When tetragonal lutetium(III) phosphate (P4/nbm) is calculated with MACE-MPA-0 (machine-learned potential), the heat of formation is -3.0 eV per atom. Experiment gives LuPO4 (I41/amd) a formation enthalpy of -1956 kJ/mol, or -3.378 eV/atom (powder, 298.15 K, oxide-melt solution calorimetry).
We ran LDA on a 2D sheet of hexagonal tantalum(IV) selenide (P-6m2) (number of layers: 1) (remark: doubtful: it includes the strain energy of another functional's geometry) and found that its heat of formation is -0.7 eV per atom.
We ran SevenNet-0 (machine-learned potential) on tetragonal V5CoPt4 (P4/mmm) and found that its heat of formation is -0.5 eV per atom.
We ran MACE-MPA-0 (machine-learned potential) on Cs2RbKCd4Sb2As2 (P1) and found that its heat of formation is -0.4 eV per atom.
We ran LDA on Ti6Rh7Al16 (Fm-3m) (remark: doubtful: it includes the strain energy of another functional's geometry) and found that its heat of formation is -0.7 eV per atom.
We ran HSE on tetragonal TaRh2Al (I4/mmm) (remark: doubtful: it includes the strain energy of another functional's geometry) and found that its heat of formation is -1.0 eV per atom.
We ran r²SCAN on orthorhombic Zr3Pt2NiGe3 (Imm2) and found that its heat of formation is -1.0 eV per atom.
We ran HSE on tetragonal CaY4Rh5 (P4/mmm) (remark: doubtful: it includes the strain energy of another functional's geometry) and found that its heat of formation is -0.9 eV per atom.
When hexagonal HfPo (P63/mmc) is calculated with OFR2 (remark: doubtful: it includes the strain energy of another functional's geometry), the heat of formation is -0.2 eV per atom.
When AgAu5In2 (C2) is calculated with MACE-MPA-0 (machine-learned potential), the heat of formation is -0.1 eV per atom.
We ran vdW-DF2 on monoclinic CaAgGe2 (P21/m) (remark: doubtful: it includes the strain energy of another functional's geometry) and found that its heat of formation is -0.2 eV per atom.
We ran LDA on orthorhombic Sr3PtAl2InSn2 (Amm2) (remark: doubtful: it includes the strain energy of another functional's geometry) and found that its heat of formation is -0.6 eV per atom.
When GeSc2Te4 (I-4m2) is calculated with r²SCAN, the heat of formation is -0.9 eV per atom.
We ran MACE-MPA-0 (machine-learned potential) on Sc3Pd12In (P4/mmm) and found that its heat of formation is -0.8 eV per atom.
When orthorhombic Ag2ZnF5 (Cmcm) is calculated with r2SCAN+SOC, the heat of formation is -1.7 eV per atom.
When orthorhombic GaAlAsSb (Pmm2) is calculated with GGA-PBEsol, the heat of formation is -0.2 eV per atom.
When triclinic Al2SnIBr5 (P1) is calculated with PET-OMAD-S+D3(BJ) (machine-learned potential), the heat of formation is -1.0 eV per atom.
When monoclinic PdBr3 (C2/m) is calculated with r2SCAN+D3(BJ)-ATM, the heat of formation is -0.5 eV per atom.
When monoclinic Sc2MnFeCGe2 (Cm) is calculated with BLYP (remark: doubtful: it includes the strain energy of another functional's geometry), the heat of formation is -0.5 eV per atom.
When cubic FrCsTeCl6 (F-43m) is calculated with PET-MAD-S 1.6 (machine-learned potential), the heat of formation is -1.6 eV per atom.
We ran r²SCAN on trigonal Ti3InAl4N8 (P3m1) and found that its heat of formation is -1.3 eV per atom.
When tetragonal SnGe4C (I-4m2) is calculated with GGA-PBEsol, the heat of formation is 0.5 eV per atom.
We ran SevenNet-l3i5 (machine-learned potential) on tetragonal Ta2Mo (I4/mmm) and found that its heat of formation is -0.1 eV per atom.
When B-vanadia (C2/c) is calculated with LAK (remark: doubtful: it includes the strain energy of another functional's geometry), the heat of formation is -2.5 eV per atom. In the lab, V2O5 (Pmmn) shows a formation enthalpy of -373 kcal/mol (298 K).